Crystal & Space group & experiment & Method & Atomic volume [Å³/atom] \\
\hline
AcOCl & P4/nmm & volume = 21.31 Å³/atom (diffraction) & DFT (PBEsol) & 21 \\